1. In3PAsBi (Imm2): DFT (PBE) (remark: doubtful: it includes the strain energy of another functional's geometry) formation energy from the elements -0.11 eV atom⁻¹
2. In3AlO6 (Cm): MACE-MPA-0+D3(BJ) (machine-learned potential) formation energy from the elements -2.02 eV atom⁻¹
3. K6MgTe4 (P6_3mc): PET-MAD-S 1.6 (machine-learned potential) formation energy from the elements -1.29 eV atom⁻¹
4. WPtS2Se2 (C2/m): DFT-LDA (remark: doubtful: it includes the strain energy of another functional's geometry) formation energy from the elements -0.28 eV atom⁻¹
5. spinel Si3N4: PBE+D3(BJ) (remark: doubtful: it includes the strain energy of another functional's geometry) formation energy from the elements -1.19 eV atom⁻¹ [observed: formation enthalpy -776 kJ/mol (powder, oxide melt drop solution calorimetry)]
6. Ta3V3GaGe (R3): PET-MAD-S 1.6 (machine-learned potential) formation energy from the elements -0.23 eV atom⁻¹
7. CaBa3O8 (R-3): DFT (PBE) formation energy from the elements -1.79 eV atom⁻¹
8. Hf3ZrO8 (P-4m2): r2SCAN meta-GGA (remark: doubtful: it includes the strain energy of another functional's geometry) formation energy from the elements -3.84 eV atom⁻¹
9. MoReSe4, sheet: PET-OMat-S (machine-learned potential) formation energy from the elements -0.44 eV atom⁻¹
10. Ge3Si3C2 (P3m1): DFT (PBEsol) formation energy from the elements 0.43 eV atom⁻¹
11. In6S2Se3Te4 (Cm): DFT-LDA (remark: doubtful: it includes the strain energy of another functional's geometry) formation energy from the elements -0.39 eV atom⁻¹
12. PbSiGe2 (Ima2), C2 order: DFT (PBEsol) formation energy from the elements 0.23 eV atom⁻¹
13. KLuF4 (R-3m): DFT (PBEsol) formation energy from the elements -3.76 eV atom⁻¹
14. In3GaNAs3 (Pm): DFT-LDA formation energy from the elements -0.14 eV atom⁻¹
15. InGaAl2N4 (P-4m2): PW91 (remark: doubtful: it includes the strain energy of another functional's geometry) formation energy from the elements -0.79 eV atom⁻¹
16. TaTeF2 (P4/mmm): WC formation energy from the elements -1.75 eV atom⁻¹